DFT results

## hexagonal zirconium nitride (Zr3N) (P6322, hexagonal), lattice parameters set to Ti3N values
DFT (PBEsol) results
mean density of states in a window of roughly ±0.2 eV centred on E_F: 1.005 states/eV per atom

## trigonal NbSSe (P3m1, trigonal), lattice parameters set to MoSSe values
DFT-LDA results
mean density of states in a window of roughly ±0.2 eV centred on E_F: 0.918 states/eV per atom

## quaternary Heusler MnRhCoSn (F-43m, cubic)
DFT (PBEsol) results
C12: 164.2 GPa
C44: 107.2 GPa
largest single-site spin moment (m_max): 3.445 μB
Poisson's ratio (Hill): 0.330
polycrystalline longitudinal elastic wave velocity v_l: 5.403 km s⁻¹
polycrystalline transverse sound velocity: 2.720 km s⁻¹

## orthorhombic BaSnBi2 intermetallic (Cmcm, orthorhombic)
DFT-LDA results
mean density of states in a window of roughly ±0.2 eV centred on E_F: 0.445 states/eV per atom

## monoclinic CoAg intermetallic (P21/m, monoclinic)
DFT (PBEsol) results
mean atomic volume: 13.8 Å^3/atom

## cubic cesium lithium bismuth chloride (Cs2LiBiCl6) (Fm-3m, cubic), lattice parameters set to Cs2LiInCl6 values
r²SCANh results
calculated E_g (direct): 5.090 eV

## trigonal sodium technetium fluoride (Na2TcF6) (P-3m1, trigonal)
DFT (r2SCAN) results
formation energy per atom: -2.51 eV atom⁻¹

## Mg3Cu2Zn (Cmmm)
TM results
mean density of states in a window of roughly ±0.2 eV centred on E_F: 0.306 states/eV per atom

## AgCu (P4/mmm)
mBEEF results
mean atomic volume: 14.5 Å^3/atom

## orthorhombic CoFe5 intermetallic (Amm2, orthorhombic)
HSE03 results
calculated VBM–CBM gap: 0.00 eV

## cubic germanium disulfide (GeS2) (Pa-3, cubic)
r²SCAN+D3(BJ) results
theoretical density: 4.316 g cm⁻³
average nearest-neighbor distance: 2.433 Å
a-axis lattice constant: 5.948 Å
shortest Ge–X distance (X any atom): 2.433 Å
experiment: GeS2 (phase not stated): density 2.94 g/cm³ (287 K)

## orthorhombic ordered PbMg0.5Zn0.5S2 (Pmm2, orthorhombic)
DFT-LDA results
mean atomic volume: 20.6 Å^3/atom

## Rb2TlAs (Amm2)
DFT (PBEsol) results
formation energy per atom: -0.27 eV atom⁻¹

## orthorhombic AgCuNiSn intermetallic (Pmmm, orthorhombic)
PET-OMat-S (machine-learned potential) results
mean atomic volume: 15.4 Å^3/atom

## monoclinic Ca3PtCu intermetallic (P21/m, monoclinic)
DFT (r2SCAN) results
theoretical density: 4.971 g cm⁻³
average nearest-neighbor distance: 2.854 Å
a-axis lattice constant: 7.845 Å
cell parameter along the b axis: 4.245 Å
c lattice constant: 8.175 Å
lattice parameter β (conventional cell): 111.6 deg

## L10 CoPt (P4/mmm, tetragonal)
hybrid DFT (HSE06) results
mean density of states in a window of roughly ±0.2 eV centred on E_F: 0.420 states/eV per atom
spin polarisation of the electronic states near the Fermi level: -45.86 %
largest single-site spin moment (m_max): 2.352 μB
experiment: ordered moment 1.7 μB (for Co, on a powder)

## SrTaO3 (I4/mcm)
SevenNet-l3i5 (machine-learned potential) results
lowest Γ-point phonon frequency excluding acoustic modes (imaginary reported as negative): -38.44 cm-1

## triclinic C18H10Cl2O2S2 (P-1, triclinic)
r²SCAN+D3(BJ) results
mean atomic volume: 11.0 Å^3/atom
experiment: volume 11.20 Å³/atom (130 K, diffraction)

## tetragonal MnPd5Bi intermetallic (P4/mmm, tetragonal), UUD spin structure
DFT (r2SCAN) results
calculated VBM–CBM gap: 0.00 eV

## Mn4PdNi (Amm2)
BLYP results
mean density of states in a window of roughly ±0.2 eV centred on E_F: 1.163 states/eV per atom

## orthorhombic tantalum vanadium silicide (TaV2Si6) (C222, orthorhombic), +3% (001) biaxial strain, out-of-plane dimension fixed
r²SCAN+rVV10 results
mean density of states in a window of roughly ±0.2 eV centred on E_F: 0.425 states/eV per atom

## orthorhombic titanium hafnium tantalum oxide (TiHf2TaO8) (C222, orthorhombic)
MACE-MPA-0 (machine-learned potential) results
remark: not the ground state
lowest Γ-point phonon frequency excluding acoustic modes (imaginary reported as negative): 69.51 cm-1

## monoclinic barium aluminum oxide (BaAl4O7) (C2/c, monoclinic), uniaxially strained by +3.6% along [001]
DFT (r2SCAN) results
remark: doubtful
directional harmonic mean hole mass ⟨1/m_h*⟩⁻¹: 2.112 mₑ

## monoclinic molybdenum diarsenide (MoAs2) (C2/m, monoclinic), under biaxial strain of +3.6% in the (001) plane
PBEsol+DMFT results
calculated VBM–CBM gap: 0.00 eV
experiment: unstrained MoAs2 (C2/m): band gap 0 eV (a metal, no gap)

## Ba2AsTaO6 (Fm-3m)
DFT-LDA results
polycrystalline transverse sound velocity: 3.298 km s⁻¹
elastic Debye temperature θ_D: 457.2 K

## rhombohedral V3Re4 intermetallic (R-3, rhombohedral)
DFT (r2SCAN) results
calculated VBM–CBM gap: 0.00 eV

## Mn2Ir5Rh5 (Pmmm)
PBEsol+DMFT results
calculated VBM–CBM gap: 0.00 eV

## cubic titanium nickel boride (Ti2Ni6B) (Fm-3m, cubic)
RPA@PBEsol results
remark: doubtful: it includes the strain energy of another functional's geometry
formation energy per atom: -0.28 eV atom⁻¹

## monoclinic thorium zirconium titanium oxide (ThZrTiO6) (Cm, monoclinic), uniaxially strained by +0.8% along [100]
DFT (PBEsol) results
mean atomic volume: 13.6 Å^3/atom

## LaCuGa3 (I4mm)
DFT (PBEsol) results
mean atomic volume: 18.5 Å^3/atom
experiment: volume 19.17 Å³/atom (293 K, diffraction)

## orthorhombic titanium dichloride (TiCl2) (Fmm2, orthorhombic)
rVV10 results
calculated E_g (direct): 0.915 eV

## orthorhombic sodium silver chloride (Na2AgCl) (Cmcm, orthorhombic)
SevenNet-0 (machine-learned potential) results
mean atomic volume: 26.2 Å^3/atom